Calculated properties

Experimentally, B1 N1 (zinc blende, F-43m) has a bulk modulus of 395 GPa (single crystal, 295 K, x-ray diffraction in diamond anvil cell).
Task: estimate the DFT (LDA) result for B1 N1 (space group P-6m2).
Answer: bulk modulus 147 GPa

Q: What does SevenNet-0 (machine-learned potential) give for KEuHfNbO6 (space group P42/mmc)?
A: The bulk modulus is 166 GPa.

Q: What does PET-OMat-S (machine-learned potential) give for Ce1 Ni4 Zr1 (space group F-43m)?
A: The bulk modulus is 130 GPa.

In the lab, ZnS (F-43m) shows a bulk modulus of 78 GPa (cubic, polycrystal, 293 K, isotropic average from single-crystal data).
Q: What does DFT-PBE give for zinc-blende ZnS (space group F-43m)?
A: The bulk modulus is 69 GPa.

Task: estimate the DFT-PBEsol result for RuCu (space group Pm-3m).
Answer: bulk modulus 247 GPa

Task: estimate the SevenNet-0 (machine-learned potential) result for Mn1 O4 V1 (space group Cmmm).
Answer: bulk modulus 151 GPa

Task: estimate the PET-OMat-S (machine-learned potential) result for Si4 Ta1 Ti2 V1 (space group Pmmm).
Answer: bulk modulus 151 GPa

Q: What does MACE-MPA-0 (machine-learned potential) give for As2 Bi1 Mg3 P1 (space group P-6m2)?
A: The bulk modulus is 42 GPa.

Task: estimate the PET-OMat-S (machine-learned potential) result for Mo3 Ru4 Ti1 (space group Cmmm).
Answer: bulk modulus 252 GPa

Q: What does PET-OMat-S (machine-learned potential) give for Ta2MoC3 (space group C2/m)?
A: The bulk modulus is 316 GPa.

Q: What does DFT-PBE give for C1 Ga1 Li1 (space group P63/mmc)?
A: The bulk modulus is 74 GPa.

Q: What does PET-OMat-S (machine-learned potential) give for ordered MgS0.6Se0.4 (space group Cm)?
A: The bulk modulus is 50 GPa.

Q: What does PET-OMAD-S (machine-learned potential) give for ordered ScTa0.5Nb0.5N2 (space group P-6m2) (P-6m2 ordered phase, 20% dissimilar pairs)?
A: The bulk modulus is 251 GPa.

Q: What does PET-OMat-S (machine-learned potential) give for C3 Si3 Sn2 (space group Cm)?
A: The bulk modulus is 117 GPa.

Q: What does GFN1-xTB (tight binding) give for ordered AlP0.25As0.5Sb0.25 (space group P3m1) (fixed Ga4PAs2Sb cell)?
A: The bulk modulus is 38 GPa.

Task: estimate the DFT-PBE result for ordered In0.5Ga0.5N (space group P3m1).
Answer: bulk modulus 139 GPa

Task: estimate the MACE-MPA-0+D3(BJ) (machine-learned potential) result for cubic BSb.
Answer: bulk modulus 140 GPa

Task: estimate the DFT-PBEsol result for cubic ZrAl3.
Answer: bulk modulus 110 GPa

Task: estimate the DFT (LDA) result for Rh1 Zn1 (space group Pm-3m).
Answer: bulk modulus 224 GPa

Task: estimate the PET-OMat-S (machine-learned potential) result for Co2 Cu1 Ge2 Mn1 (space group P-3m1).
Answer: bulk modulus 148 GPa

Experimentally, Sb (rhombohedral, R-3m) has a bulk modulus of 38.2 GPa.
Q: What does r²SCAN+D4 give for bcc Sb?
A: The bulk modulus is 68 GPa.

Q: What does CHGNet 0.3.0 (machine-learned potential) give for In6MoO12 (space group R-3)?
A: The bulk modulus is 133 GPa.

Task: estimate the DFT-PBEsol result for ordered NaCl0.5Br0.5 (space group R-3m) (fixed Ag2ClBr cell).
Answer: bulk modulus 37 GPa

Q: What does MACE-MPA-0+D3(BJ) (machine-learned potential) give for La1 O6 Sn2 Ta1 (space group R-3)?
A: The bulk modulus is 79 GPa.

Task: estimate the SevenNet-0 (machine-learned potential) result for ordered InSb0.5As0.5 (space group P-4m2).
Answer: bulk modulus 40 GPa

Q: What does optB86b-vdW give for Cu3Au-type ScIr3?
A: The bulk modulus is 261 GPa.

Q: What does PET-OMat-S (machine-learned potential) give for K4 Pd1 Pt1 (space group R-3m)?
A: The bulk modulus is 13 GPa.

Task: estimate the PET-OMat-S+D3(BJ) (machine-learned potential) result for Al2 Br1 Cl2 P1 (space group P2/m).
Answer: bulk modulus 14 GPa

Q: What does PET-OMat-S (machine-learned potential) give for SnSi7 (space group Amm2) (on the lattice of GeSi7)?
A: The bulk modulus is 99 GPa.

Task: estimate the PET-OMat-S+D3(BJ) (machine-learned potential) result for ordered InTe0.25Se0.5S0.25 (space group P3m1).
Answer: bulk modulus 29 GPa

Q: What does PET-MAD-S 1.6 (machine-learned potential) give for NbSi3C2Ge2 (space group P3m1)?
A: The bulk modulus is 119 GPa.

Q: What does SevenNet-l3i5 (machine-learned potential) give for Cl1 H1 Na2 (space group R-3m)?
A: The bulk modulus is 23 GPa.